(11$\bar{2}$0) CsTlTe surface [P3m1], 12.4 Å thin film | TASK | ionization potential: 3.6 eV
H$_{3}$CdSI$_{3}$ [P1], nanosheet, 4-layer | rVV10 (remark: doubtful) | ionization potential: 4.4 eV
(100) Na$_{3}$GaI$_{4}$ surface [I4/mmm], 12.8 Å thin film | DFT-HSE06 | ionization potential: 5.4 eV
(11$\bar{2}$0) RuTlF$_{6}$ surface [R$\bar{3}$m], 3.9 Å thin film | DFT-PBEsol | ionization potential: 7.5 eV
Ga2Al3N5 [C2/m], (001) surface, 9.2 Å film | DFT-PBEsol | ionization potential: 4.9 eV
(010) RbLiCdS$_{2}$ surface [C2/m], 4.2 Å thin film | DFT-r2SCAN | ionization potential: 5.0 eV
BaMgS$_{2}$, (001) surface slab, thickness t ≈ 9 Å (ordered-cell indices) | DFT-PBEsol | ionization potential: 4.4 eV
(11$\bar{2}$0) AlB$_{3}$P$_{2}$As$_{2}$ surface [P3m1], 8.4 Å thin film | DFT-r2SCAN | ionization potential: 5.1 eV
strontium pyrophosphate (Sr$_{2}$P$_{2}$O$_{7}$) [C2/m], (110) surface, 11.4 Å thin film | DFT-HSE06 | ionization potential: 6.5 eV
Sc2AlNbO7 [Cm], (010) surface, 8.9 Å film | vdW-DF3-opt1 | ionization potential: 6.6 eV
(100) InAlSe$_{2}$ surface [P$\bar{1}$], 9.9 Å thin film | DFT-PBEsol | ionization potential: 4.9 eV
KCaBr3 [R-3], (11-20) surface, 7.6 Å film | DFT-HSE06 | ionization potential: 7.5 eV
(001) CsYbI$_{3}$ surface [Pnma], 16.6 Å thin film | DFT-r2SCAN | ionization potential: 3.6 eV
Hf$_{3}$Ti$_{2}$S$_{10}$, substitutional Se on the S site (site 3 of 5) in a sheet, sublattice concentration 1/20 | vdW-DF | ionization potential: 6.3 eV
Sn$_{3}$S$_{2}$Se$_{4}$, nanosheet | DFT-PBEsol | ionization potential: 6.1 eV
(100) CdSbP surface [C2], 6.6 Å thin film | DFT-HSE06 | ionization potential: 4.6 eV
(11$\bar{2}$0) PbSn$_{2}$S$_{3}$ surface [P$\bar{3}$m1], 8.2 Å thin film | TASK | ionization potential: 4.4 eV
(010) Cs$_{2}$PdS$_{2}$ surface [Immm], 18.4 Å thin film | DFT (LDA) | ionization potential: 3.7 eV
(010) ScAgTe$_{2}$O$_{8}$ surface [Cmmm], 7.1 Å thin film | DFT-r2SCAN | ionization potential: 5.9 eV
Ca2WO5 [C2], (001) surface, 21.5 Å film | DFT (LDA) | ionization potential: 5.6 eV
gallium diiodide (GaI$_{2}$) [C2], (100) surface, 8.2 Å thin film | HSE12s | ionization potential: 6.9 eV
HfPt$_{3}$S$_{8}$ [C2/m], nanosheet, 2-layer | TASK | ionization potential: 6.4 eV
(100) BaAgVTe$_{3}$ surface [P2$_{1}$/m], 7.8 Å thin film | MS1 | ionization potential: 4.6 eV
Mg2Zn3Se2Te3 [R3m], (11-20) surface, 6.4 Å film | DFT (LDA) | ionization potential: 5.6 eV
zirconium diselenide (ZrSe$_{2}$) [P6$_{3}$mc], nanosheet, 2-layer | TASK | ionization potential: 6.1 eV [observed: ZrSe2 (P-3m1): ionisation energy = 6.12 eV (single crystal, (001) face, photoemission)]
HfS2, sheet | DFT-PBEsol | ionization potential: 6.3 eV
(001) MgMnF$_{4}$ surface [C2/c], 7.3 Å thin film | DFT-HSE06 | ionization potential: 7.8 eV
(11$\bar{2}$0) FrRuF$_{6}$ surface [R$\bar{3}$m], 4.1 Å thin film | DFT-HSE06 | ionization potential: 9.2 eV
(010) MgY$_{2}$Te$_{4}$ surface [C2/m], 10.6 Å thin film | rSCAN | ionization potential: 5.4 eV
anatase TiO2 [I41/amd], (101) surface, 10.5 Å film | DFT-HSE06 | ionization potential: 8.5 eV [observed: ionisation energy = 8.07 eV ((101) face, photoelectron spectroscopy)]
(010) Mg$_{2}$CdTe$_{3}$ surface [Cc], 6.8 Å thin film | DFT-PBEsol | ionization potential: 5.6 eV
FrLiZnPo2 [I-4m2], (100) surface, 6.8 Å film | HISS | ionization potential: 4.5 eV